Crystal	Symmetry	Case	Method	Remark	Result	expt.
MoVS4	-	sheet, -1.6% uniaxial strain in its plane, at right angles to a shortest lattice vector	PW91	-	density of states within about 0.2 eV of the Fermi level 0.527 states/eV per atom	-
Mg3Sb2As2P2	No. 35	uniaxially strained by -0.5% along [010]	vdW-DF-cx	-	density of states within about 0.2 eV of the Fermi level 0.234 states/eV per atom	-
In2Te3	-	sheet	revPBE	-	density of states within about 0.2 eV of the Fermi level 0.369 states/eV per atom	-
ordered LiSn0.5Si0.5	No. 194	under 2 GPa	PBEsol	-	density of states within about 0.2 eV of the Fermi level 0.366 states/eV per atom	-
CuO	Cmce	-	rev-vdW-DF2	doubtful	density of states within about 0.2 eV of the Fermi level 0.873 states/eV per atom	-
PdZn3	No. 187	-	PBEsol	-	density of states within about 0.2 eV of the Fermi level 0.320 states/eV per atom; mean Fermi velocity 7.896 10⁵ m/s; shear modulus (Hill average) 38.64 GPa; Young's modulus (Hill average) 104.1 GPa; elastic constant C11 150.1 GPa; elastic constant C12 90.16 GPa	-
ScCu2	I4/mmm	-	r2SCAN	-	density of states within about 0.2 eV of the Fermi level 0.362 states/eV per atom; mean Fermi velocity 5.401 10⁵ m/s	-
rock-salt zirconium carbide	-	(110)-plane biaxial strain: +0.8%	rSCAN	-	density of states within about 0.2 eV of the Fermi level 0.136 states/eV per atom	-
NiAl5	No. 38	-	LDA	-	density of states within about 0.2 eV of the Fermi level 0.438 states/eV per atom	-
aluminum	No. 225	under 16 GPa	LDA	-	density of states within about 0.2 eV of the Fermi level 0.347 states/eV per atom; mean Fermi velocity 14.69 10⁵ m/s; Drude plasma energy (mean over directions) 12.47 eV; resistivity times mean free path, ρλ (mean over directions) 5.070 10⁻¹⁶ Ω m²	Al (Fm-3m) at ambient pressure: plasma energy = 15.3 eV (Drude fit to optical data), product of resistivity and mean free path = 7.6 10⁻¹⁶ Ω m² (single crystal, by Fuchs' model, residual resistivity against thickness)
ordered Sn0.25Si0.75C	No. 160	-	PBEsol	-	density of states within about 0.2 eV of the Fermi level 0.184 states/eV per atom	-
InBGe	No. 194	-	optB88-vdW	doubtful: the k-mesh, or the interpolation on it, may be too coarse	density of states within about 0.2 eV of the Fermi level 0.280 states/eV per atom	-
LiAuSb	P4/nmm	-1% biaxial strain in the (100) plane	PBEsol	-	density of states within about 0.2 eV of the Fermi level 0.472 states/eV per atom; energy relative to the unstrained cell 1.171 meV/atom; mean in-plane stress, positive in tension -0.765 GPa	-
Ti2NbN3	No. 139	(001)-plane biaxial strain: +1.5%	PBEsol	-	density of states within about 0.2 eV of the Fermi level 0.439 states/eV per atom; energy relative to the unstrained cell 9.516 meV/atom; mean in-plane stress, positive in tension 10.18 GPa	-
ZrMnAu	No. 12	-	PBE	-	density of states within about 0.2 eV of the Fermi level 0.802 states/eV per atom; spin polarisation near the Fermi level 2.43 %; largest spin moment on one atom 3.133 μB	-
La2RuAlO6	No. 123	-	RPBE	-	density of states within about 0.2 eV of the Fermi level 0.281 states/eV per atom; spin polarisation near the Fermi level -28.92 %; largest spin moment on one atom 0.550 μB	-
Pb2SbVO6	Pmm2	-1% uniaxial strain along [010]	PBEsol	-	density of states within about 0.2 eV of the Fermi level 0.308 states/eV per atom; spin polarisation near the Fermi level 80.35 %; largest spin moment on one atom 1.112 μB; energy relative to the unstrained cell 0.861 meV/atom; uniaxial stress, positive in tension -1.835 GPa	-
Cr2VWMn4	R-3m	+2.25% biaxial strain in the (0001) plane	r2SCAN	-	density of states within about 0.2 eV of the Fermi level 1.206 states/eV per atom	-
Au2In	P63/mmc	at 2.5 GPa	PBE	-	density of states within about 0.2 eV of the Fermi level 0.264 states/eV per atom	-
ordered NiGe0.5Si0.5	No. 26	-	SCAN	-	density of states within about 0.2 eV of the Fermi level 0.285 states/eV per atom	-
VAu4	No. 87	-	PBEsol	-	density of states within about 0.2 eV of the Fermi level 0.926 states/eV per atom; spin polarisation near the Fermi level 71.89 %; largest spin moment on one atom 1.676 μB	ordered moment = 1 μB (for V, pulsed-field magnetization)
Zr2TaC3	No. 164	-	PBE	-	density of states within about 0.2 eV of the Fermi level 0.254 states/eV per atom; Drude plasma energy (mean over directions) 5.014 eV; Drude plasma energy (in the basal plane) 4.970 eV; Drude plasma energy (along c) 5.102 eV; resistivity times mean free path, ρλ (mean over directions) 13.45 10⁻¹⁶ Ω m²; resistivity times mean free path, ρλ (in the basal plane) 13.68 10⁻¹⁶ Ω m²	-
ordered Sn0.25Si0.25Ge0.5	No. 160	-	PBEsol	-	density of states within about 0.2 eV of the Fermi level 0.058 states/eV per atom	-
Hf2WC3	No. 139	-	r2SCAN	-	density of states within about 0.2 eV of the Fermi level 0.331 states/eV per atom	-